DFT results

rVV10 gives CaCrCoC2 [I-4m2] (spins parallel) a density of states within about 0.4 eV of the Fermi level of 0.698 states/eV per atom and a spin polarisation near the Fermi level of -7.37 %.
DFT-r2SCAN gives Cu2ZnSnS4 [I-4] a volume of 19.8 Å³ per atom. In the lab, it shows a volume of 20.02 Å³/atom (293 K, diffraction).
rVV10 predicts that HgInTeI [P3m1] (+0.8% biaxial strain in the (0001) plane) has a volume of 38.1 Å³ per atom.
DFT-HSE06 predicts that Cd4 Se7 Te1 Zn4 [No. 156] has a formation energy of -0.75 eV per atom.
r²SCAN+D3(BJ) predicts that 2H-TaS2 [P63/mmc] (+1.2% uniaxial strain along [1-100]) has a density of states within about 0.2 eV of the Fermi level of 0.768 states/eV per atom, an energy relative to the unstrained cell of 1.697 meV/atom and a uniaxial stress, positive in tension of 2.229 GPa.
PET-MAD-S 1.6 (machine-learned potential) gives In3GaAl2PN5 [Cm] a formation energy of -0.52 eV per atom.
HSEsol predicts that AlB2-type CrB2 [P6/mmm] (+2% biaxial strain in the (0001) plane, other dimensions held) has a net magnetic moment of 0.77 μB per atom.
DFT-HSE06 predicts that LaSn [Cmcm] (+1.5% shear strain between [100] and [010]) has a density of states within about 0.2 eV of the Fermi level of 0.586 states/eV per atom and a mean Fermi velocity of 4.239 10⁵ m/s.
optB88-vdW predicts that Sc4 Se3 Si1 [No. 65] has a calculated band gap of 0.00 eV.
DFT-HSE06 gives Mo1 Ni3 [No. 59] a density of states within about 0.2 eV of the Fermi level of 0.456 states/eV per atom.
PET-OMat-S (machine-learned potential) predicts that NaCuMnTeSe [P3m1] has a volume of 23.6 Å³ per atom.
SCAN+rVV10 gives manganese carbonate [No. 13] (magnetic configuration: parallel) a calculated band gap of 2.67 eV.
DFT-PBEsol gives barium bismuthate [No. 221] (P = 6 GPa) (remark: doubtful: the cells may differ in a second way, such as a distortion that only some of them made, so their differences needn't come from the stated change) a mean distance to the nearest neighbour of 2.323 Å, a shortest distance from Bi to its first shell of neighbours of 2.142 Å and a longest distance from Bi to its first shell of neighbours of 2.155 Å.
SevenNet-0 (machine-learned potential) gives Pd8 Zn3 [No. 12] a lowest optical phonon at the zone centre (negative if imaginary) of 42.65 cm⁻¹.
PET-OMat-S (machine-learned potential) predicts that C6 Hf1 Mo2 Si3 [No. 156] (remark: without LO-TO splitting) has a highest zone-center phonon frequency of 799 cm⁻¹.
DFT-r2SCAN gives gallium(III) selenide [No. 169] (+1% equibiaxial strain in (10$\bar{1}$0)) a mean electron effective mass of 0.18 electron masses.
MS2 predicts that Al4 Cu2 Rh1 [No. 65] (remark: doubtful: it includes the strain energy of another functional's geometry) has a formation energy of -0.49 eV per atom.
HSE12 gives Y6FeBi2 [P-62m] a density of states within about 0.2 eV of the Fermi level of 0.492 states/eV per atom, a spin polarisation near the Fermi level of 62.60 % and a largest spin moment on one atom of 3.010 μB.
DFT-r2SCAN predicts that Ag2 Ge1 Ni1 Se4 [No. 82] (spin-paired calculation) has a density of states within about 0.4 eV of the Fermi level of 0.637 states/eV per atom.
DFT-r2SCAN gives Ca2AgAuAs2 [P-6m2] a lattice constant a of 4.432 Å, a lattice constant c of 7.905 Å, a density of 6.604 g/cm³ and a mean distance to the nearest neighbour of 2.783 Å.
DFT-PBEsol predicts that ordered MnGa$_{0.25}$Al$_{0.75}$ [No. 47] (spin-paired calculation) has a density of states within about 0.4 eV of the Fermi level of 1.815 states/eV per atom and an energy relative to the ferromagnetic start of 346.5 meV per Mn atom.
DFT-r2SCAN predicts that AlGaB4 [C2/m] has a formation energy of 0.20 eV per atom.
DFT (LDA) gives MgAg2SnS4 [P-42m] a mean electron effective mass of 0.11 electron masses.
SCAN+rVV10 gives Sn2GePb [P-6m2] (+1.6% biaxial strain in the (10-10) plane) a density of states within about 0.2 eV of the Fermi level of 0.184 states/eV per atom.
DFT-r2SCAN predicts that Ca1 Ga2 Mg1 Ni1 [No. 123] (P = 1.5 GPa) has a volume of 19.4 Å³ per atom.
DFT-HSE06 gives As1 Cu1 N2 [No. 43] (chemically ordered, I$\bar{4}$2d) a calculated band gap of 1.35 eV.
DFT-r2SCAN predicts that chalcopyrite CuGaS2 [I-42d] has a calculated band gap of 1.26 eV. Experiment gives CuGaS2 (I-42d) a band gap of 2.43 eV.
DFT-HSE06 gives Al1 Ca1 Co2 Y1 [No. 44] (remark: doubtful: it relaxed to a cell whose proportions differ from the given one's by over 8%) an elastic Debye temperature of 324.2 K.
DFT-HSE06 gives V2MoGe6 [C222] a calculated band gap of 0.00 eV.
MACE-MPA-0 (machine-learned potential) predicts that Pb6 S1 Se1 Te4 [No. 8] has a lowest optical phonon at the zone centre (negative if imaginary) of 17.04 cm⁻¹.
DFT-r2SCAN gives Bi1 Co1 Sb1 Y6 [No. 174] (+3% equibiaxial strain in (10$\bar{1}$0)) an energy relative to the unstrained cell of 13.37 meV/atom and a mean in-plane stress, positive in tension of 2.602 GPa.
M11-L predicts that H1 I2 Sc1 [No. 160] (under +1.5% shear between [1$\bar{1}$00] and [0001]) has a calculated band gap of 2.31 eV.